MgZrZn2 in Amm2, #38
functional: PBEsol
E_form: -0.16 eV per atom

tin dibromide (SnBr2) in C2/m, #12
functional: sX-LDA
computed energy gap: 2.20 eV
experiment: SnBr2 (Pnma): band gap = 3.4 eV (powder, 300 K, diffuse reflectance)

Mg2SnTe2Se2 in P2, #3, at a pressure of 6 GPa
functional: B1WC
computed Eg (direct): 0.673 eV

Ca2ZnWO6 in I4/m, #87
functional: r2SCAN
ρ_calc: 6.032 g/cm^3
mean distance to the closest neighbouring atom: 2.025 Å
a-axis lattice constant: 5.456 Å
c lattice constant: 7.869 Å
mean distance d_avg of the 12 nearest atoms from the Ca site: 2.764 Å